Y3Co2 (Pnnm): calculated and measured properties

Density. Calculations give 5.59 g/cm³ with r2SCAN+rVV10, 5.5 g/cm³ with r2SCAN meta-GGA and 5.71 g/cm³ with GGA-PBE. Experiment gives 5.58 g/cm³ (single crystal, X-ray density, X-ray diffraction).

Volume. Calculations give 22.36 Å³/atom with GGA-PBE, 23.2 Å³/atom with r2SCAN meta-GGA and 22.84 Å³/atom with r2SCAN+rVV10. Measurements give 22.86 Å³/atom (diffraction).